Simulation summary

| Compound | Space group | Case | expt. | Theory | Theoretical electronic band gap [eV] |
|---|---|---|---|---|---|
| Al2LaO6Y | I-42m, #121 | pressure: 1.5 GPa | - | r2SCAN | 4.18 |
| BiMn2O6Sc | R3, #146 | - | - | r2SCAN | 0.15 |
| CdSeTeZn | Pmm2, #25 | -2.4% biaxial strain in (100), no Poisson relaxation | - | PBE | 0.69 |
| GeO4Sn | I41md, #109 | +3% (001) biaxial strain | - | r2SCAN | 1.58 |
| AlIn3P4 | Cm, #8 | under uniaxial strain of -0.8% in the [001] direction | AlIn3P4 (alloy, P63mc): band gap 2.05 eV (nanostructure, 300 K, cathodoluminescence) | HSE06@PBE | 1.84 |
| rock-salt AsY | Fm-3m, #225 | -2.25% [001] uniaxial strain, lateral dimensions fixed | - | PBEsol | 0.00 |
| Bi2Te3 | Pnma | - | Bi2Te3 (tellurobismuthite, R-3m): band gap 0.15 eV | HSE06@PBE | 0.68 |
| In5P2Sb3 | I-4m2, #119 | - | - | LDA | 0.00 |